{"formula": "In4Se3S", "sg": "Pm-3m", "xc": "PET-MAD-S 1.6 (machine-learned potential)", "ΔHf [eV per atom]": -0.55}
{"formula": "CdSnS2", "sg": "P4/mmm", "xc": "PET-OMat-S (machine-learned potential)", "volume [Å^3/atom]": 22.9}
{"formula": "HfNiGeSi(010) surface", "sg": "P2_1/m", "case": "7.3 Å film", "xc": "PBEsol", "work function φ [eV]": 4.47}
{"formula": "C54 TiGe2", "sg": "Fddd", "lab value": "volume = 15.97 Å³/atom (diffraction)", "xc": "PBEsol", "volume [Å^3/atom]": 15.5}
{"formula": "W", "case": "(111) film, about 7 Å thick, with Fe for the outermost W", "xc": "optB86b-vdW", "work function φ [eV]": 4.62}
{"formula": "CdS", "case": "(110) film, about 10 Å thick", "xc": "PBEsol", "unit-cell edge length a [Å]": 4.124, "b-axis lattice constant [Å]": 5.833, "mean nearest-neighbor separation [Å]": 2.484, "thickness excluding van der Waals radii [Å]": 8.567}
{"formula": "HfTiSi6O16", "sg": "C2", "xc": "PBEsol", "ΔH_mix relative to TiSi3O8 (C2) and HfSi3O8 (C2) [meV atom⁻¹]": -0.778}
{"formula": "WMo3", "sg": "P4/mmm", "case": "under +1.5% of biaxial strain in the (001) plane", "xc": "PBEsol", "unit-cell edge length a [Å]": 3.181, "unit cell dimension c [Å]": 6.216}
{"formula": "AlBNP(11-20) surface", "sg": "P3m1", "case": "7.9 Å film", "xc": "PBE", "E_vac − E_VBM [eV]": 5.21}
{"formula": "LiB3C3", "sg": "Amm2", "xc": "PBEsol", "remark": "doubtful", "unit-cell edge length a [Å]": 3.506}
{"formula": "Sn2S3Te", "sg": "P3m1", "case": "neutral Te-on-Sn antisite (next to 3 S and 3 Te), 24-atom cell", "xc": "LAK", "remark": "doubtful", "density of states within about 0.4 eV of the Fermi energy [states/eV per atom]": 0.151}
{"formula": "W2ReS6", "sg": "Cm", "case": "sheet, 1 layer", "xc": "optB88-vdW", "work function φ [eV]": 3.97}